First-principles data

Mo2Cr21B6 (Fm-3m) | PBE | V/N 10.8 Å³ per atom
indium yttrium nitride InYN<sub>2</sub> (R3m, No. 160) | TPSS | V/N 17.2 Å³ per atom
dysprosium cerium iron silicide DyCeFe<sub>2</sub>Si<sub>2</sub> (P4mm, No. 99), biaxially strained by -1% in the (001) plane | PET-OMat-S (machine-learned potential) | V/N 17.6 Å³ per atom
ordered Hg<sub>0.5</sub>Zn<sub>0.5</sub>S (P3m1, No. 156), external pressure of 2 GPa | r2SCAN | V/N 22.0 Å³ per atom
Al1 In1 N1 Sb1 (P3m1, No. 156) | PBE+D3(BJ) | V/N 21.7 Å³ per atom
B3 In3 N5 P1 (P3m1, No. 156) | rev-vdW-DF2 | V/N 11.4 Å³ per atom
Al1 In1 P1 Sb1 (P3m1, No. 156) | PET-OMAD-S (machine-learned potential) | V/N 27.1 Å³ per atom
ordered Sn<sub>0.25</sub>Si<sub>0.25</sub>Ge<sub>0.5</sub> (P31m, No. 157), biaxially strained by +1.5% in the (0001) plane | PET-OMat-S (machine-learned potential) | V/N 26.6 Å³ per atom
atokite (Pd<sub>3</sub>Sn) | PBE | V/N 16.6 Å³ per atom [lab value: volume = 15.61 Å³/atom (diffraction)]
B1 In1 P2 (R3m, No. 160), biaxially strained by -1.2% in the (0001) plane | LDA | V/N 17.2 Å³ per atom
ThAu2Al2 (P4/nmm), +1.5% biaxial strain in the (110) plane | r2SCAN | V/N 20.5 Å³ per atom
hafnium ruthenium titanium oxide HfRu<sub>2</sub>TiO<sub>8</sub> (Pm, No. 6), external pressure of 8 GPa | PBEsol | V/N 10.5 Å³ per atom
yttrium aluminum nitride Y<sub>3</sub>AlN<sub>4</sub> (Pm, No. 6) | SevenNet-l3i5 (machine-learned potential) | V/N 15.8 Å³ per atom
Cr<sub>2</sub>AlB<sub>2</sub> MAB phase, biaxially strained by -0.5% in the (100) plane | PET-OMat-S (machine-learned potential) | V/N 9.4 Å³ per atom
V<sub>5</sub>B<sub>2</sub>Si T2 phase | LDA | V/N 10.7 Å³ per atom [lab value: volume = 11.38 Å³/atom (diffraction)]
Cs2Sn2Br3I3 (Pmmm), +0.75% biaxial strain in the (001) plane | LDA | V/N 41.6 Å³ per atom